First-principles data

tetragonal InGaAlBAs₄ in I4̄, No. 82, constrained to the InGaAlBP₄ lattice by r²SCAN => ⟨dNN⟩ 2.184 Å, mean radius of the first coordination shell around the arsenic site 2.045 Å
InAl4P2As3 in R3m by GGA-PBEsol => bulk elastic modulus 73 GPa
Cs₂NaFeCl₆ double perovskite in Fm3̄m, No. 225, applied [001]–[110] shear of +1.5% by r²SCAN => theoretical VBM–CBM gap 1.7 eV; vs experiment: unstrained Cs2NaFeCl6 (cubic ordered double perovskite, Fm-3m): band gap 2.48 eV (single crystal, 90 K, optical absorption)
Au4Pb4BiSb3 in P-43m by PET-OMAD-S (machine-learned potential) => V/N 27 A^3/atom
trigonal In₆P₃AsSb₂ in P3m1, No. 156, under uniaxial strain of -1% in the [11̄00] direction by HISS => theoretical direct band gap 0.321 eV
orthorhombic MgCdSeS in Pmm2, No. 25 by r²SCAN (remark: without LO-TO splitting) => maximum zone-center phonon frequency (no LO-TO splitting) 276 cm-1
orthorhombic Hf₃Co₆AlIn₂ in Immm, No. 71 by HSEsol => density of states N(E) averaged over approximately EF ± 0.4 eV 0.479 states/eV per atom, spin polarisation in the vicinity of the Fermi level -32.93 %, max. atomic spin moment ms 1.736 μ_B
hexagonal BaPtSb in P6̄m2, No. 187 by MGGAC => density of states N(E) averaged over approximately EF ± 0.2 eV 0.549 states/eV per atom, average band velocity magnitude at EF 5.357 10⁵ m/s
C54 TiSi₂ by PBEsol+DMFT => highest long-lived on-site d-electron moment in the paramagnetic (PM) phase 0.094 μ_B, largest equal-time local magnetic moment of any d shell 1.637 μ_B, quasiparticle mass renormalisation 1.094
HfZr5Ga3N3 in Cm by GAM => theoretical VBM–CBM gap 0.0 eV
trigonal MgYPt₂Si₂ in P3̄m1, No. 164 by GGA-PBEsol => formation enthalpy -1.0 eV per atom
Ta2WCN2 in Amm2 by GGA-PBEsol (remark: doubtful) => electron-phonon coupling constant λ 0.078, electronic mean free path ℓ at 300 K 42.93 nm